Simulation summary

## TiMoC (P3m1, no. 156)
DFT (LDA) results
volume: 12 Å³/atom

## 4H-ZnS
PET-OMAD-S (machine-learned potential) results
volume: 19 Å³/atom
experimental value: volume = 19.81 Å³/atom (4-layer polytype, diffraction)

## MnBi2Te4, sheet
PBE+D3(BJ) results
ionization energy: 4.7 eV

## Cd2MnNiS4 (P3m1, no. 156), superlattice period 2 + 2
DFT (LDA) results
net moment: 0.7 μB/atom

## SnSSe, 2D slab, bilayer, 180° twist, Se on top of Se
rev-vdW-DF2 results
binding energy of the two layers: 0.271 J/m²

## α-Ca
SCAN results
density of states within about 0.4 eV of the Fermi level: 1.071 states/eV per atom

## Li4TeSeO6 (P1, no. 1), superlattice period 1 + 1
SevenNet-0 (machine-learned potential) results
volume: 13 Å³/atom

## NbS2, 2D slab, bilayer, parallel stacking, S above a hollow site
DFT (LDA) results
work function: 6.2 eV

## CdZnS2 (P3m1)
DFT-PBEsol results
energy of formation: -0.7 eV/atom

## CuRuRhNiAl4 (Pmm2), 1 + 1 superlattice
DFT-r2SCAN results
volume: 13 Å³/atom

## Zn4SSeTe2 (P4mm, no. 99)
MACE-MPA-0 (machine-learned potential) results
volume: 22 Å³/atom

## Ga2SeS, 2D slab, 180°-twisted bilayer with S in the hollow position
PBE+D3(BJ) results
remark: doubtful
ionization energy: 5.4 eV

## NiWNb2Mo4 (P4/mmm, no. 123), superlattice period 1 + 1
DFT-PBEsol results
calculated band gap: 0.0 eV

## Sb2Se2Te, 2D slab, bilayer, 0° twist, Se atop Te
DFT (LDA) results
remark: doubtful
electron affinity: 4.2 eV

## InAl3As2P2 (Pmm2, no. 25), superlattice period 2 + 2
DFT-PBEsol results
hole mass (harmonic mean over directions): 0.242 m_e

## Zr2NiPtGe2 (P-4m2, no. 115), superlattice period 4 + 4
DFT-PBEsol results
density: 9.001 g/cm³
mean distance to the nearest neighbour: 2.583 Å
lattice constant a: 4.216 Å
lattice constant c: 24.14 Å
mean distance from Pt to its 8 nearest neighbours: 2.637 Å
mean distance from Ni to its 8 nearest neighbours: 2.549 Å

## AlInGa2N2As2 (Pm, no. 6), superlattice period 1 + 1
DFT-PBE results
volume: 18 Å³/atom

## PtNiCu (P3m1, no. 156)
EAM (force field) results
bulk modulus: 165 GPa

## BaSrO4 (C2/m, no. 12), superlattice period 2 + 2
DFT-PBEsol results
volume: 19 Å³/atom

## AlAs
mBJ results
mean electron mass: 0.36 m_e
experimental value: electron mass = 0.35 m_e (zincblende, 300 K)

## NiClBr, 2D slab, bilayer, 180° twist, Cl on top of Cl
DFT (LDA) results
remark: doubtful
electron affinity: 5.3 eV

## otavite (CdCO3) (R-3c, no. 167)
SevenNet-l3i5+D3(BJ) (machine-learned potential) results
energy of formation: -1.4 eV/atom
experimental value: formation enthalpy = -747 kJ/mol (G0_1, 298 K)

## cubic SrTiO3 (Pm-3m)
GW (G0W0@PBE) results
calculated band gap: 3.3 eV
experimental value: band gap = 3.2 eV (powder, photoelectrochemical photocurrent spectrum)

## SnSb2Se2Te2, 2D slab
DFT-r2SCAN results
remark: doubtful
electron affinity: 4.7 eV